Computed values

optB88-vdW run on Li2ZnSnSe4 in I-4, +2% equibiaxial strain in (001), other strain components zero finished: calculated minimum direct energy gap = 1.257 eV; vs experiment: unstrained Li2ZnSnSe4 (Pc): band gap = 2.0 eV (powder, diffuse reflectance)